Boltzmann equation in r2SCAN run on Ir1 La2 O6 Rh1 in C2/m, no. 12, temperature: 300 finished: isotropic average of the lattice thermal conductivity at 300 K at the r2SCAN level = 18.1 W m⁻¹ K⁻¹, lattice contribution to the thermal conductivity along the least conducting axis at 300 K, calculated by solving the BTE with the r²SCAN functional = 12.32 W m⁻¹ K⁻¹, anisotropy factor κ_lat(max)/κ_lat(min) at T = 300 K from the BTE with the r2SCAN meta-GGA = 2.16, r2SCAN BTE mode-averaged phonon linewidth normalized by frequency at 300 K = 1.02 %, ratio of coherence conductivity κ_c to total lattice thermal conductivity κ_L at 300 K (BTE with the r2SCAN functional) = 1.35 %
at 0 K, r2SCAN run on Al1 Ba1 O6 Ti1 Y1 in Pc, no. 7 finished: largest component of the clamped Pockels tensor = 35.40 pm/V, maximum n³r (clamped) = 377.5 pm/V, largest clamped electro-optic figure of merit n³r/ε with ε along the field = 4.64 pm/V
r2SCAN+rVV10 run on Dy9 H11 S8 in R-3m, no. 166 finished: mean atomic volume = 14 Å3/atom
r²SCAN run on Mo2 O7 Sr1 in P21/c, no. 14 finished: heat of formation = -2.4 eV atom⁻¹
r²SCAN run on Pt2US4 in I41/a finished: calculated smallest direct gap = 0.64 eV
r2SCAN+U run on NbV3O10 in P4 finished: total magnetic moment per atom = 0.0 μB per atom
r²SCAN run on Ge4 K4 Nb3 O20 Ta1 in P21, no. 4 finished: heat of formation = -2.4 eV atom⁻¹
r²SCAN run on MoRe3Si4 in R3 finished: theoretical density = 11.61 g/cc, energy relative to the most stable decomposition products = 65 meV per atom, E_coh = 6.17 eV atom⁻¹, N(E_F) = 0.61 per eV per atom
HSE06 run on La2 Mg1 O6 Si1 in R-3, no. 148 finished: calculated smallest direct gap = 5.76 eV, calculated SOC-corrected band gap = 5.58 eV, theoretical density = 6.43 g/cc, energy relative to the most stable decomposition products = 60 meV per atom
r2SCAN+D4 run on Ga2 Ge2 S1 Se1 in R3m, no. 160 finished: shear modulus of elasticity = 24 GPa, Young's modulus = 60 GPa
r²SCAN run on Li5ZnSi2 in I-42d finished: theoretical density = 2.32 g/cc, energy relative to the most stable decomposition products = 26 meV per atom, E_coh = 2.61 eV atom⁻¹, N(E_F) = 0.24 per eV per atom
HSE06 run on Hf3 La2 O12 Y2 in P-1, no. 2 finished: calculated electronic band gap = 5.9 eV
HSEsol run on ilmenite-type LiNbO3 in R-3 finished: calculated smallest direct gap = 5.60 eV, calculated SOC-corrected band gap = 5.60 eV, theoretical density = 4.52 g/cc, energy relative to the most stable decomposition products = 31 meV per atom [experimental value: LiNbO3 (R3c): smallest direct gap 4.12 eV (optical absorption), density 4.64 g/cm³ (298 K); LiNbO3 (ferroelectric, R3c): optical gap 3.78 eV (direct, optical absorption)]
r²SCAN run on Sc2CoBe3 in R-3m finished: mean atomic volume = 13 Å3/atom
phonons at Γ and the response to a field (r2SCAN) run on copper tantalum telluride in P-43m, no. 215, temperature: 600, bands: hse06, carriers: electrons, doping: 19 finished: ε_static as supplied to AMSET = 8.8, effective PO phonon energy ħω_PO = 17 meV
r²SCAN run on Ba2 Bi1 Hg1 O6 in I4/m, no. 87 finished: total magnetic moment per atom = 0.0 μB per atom